DFT results

formula; space group; theory; computed band gap [eV]; expt.
Ba₂ZnTeO₆; Fm3̄m; HSE06; 2.76; Ba2ZnTeO6 (12-layer polytype, R-3m): band gap 3.52 eV (powder, UV-visible absorption)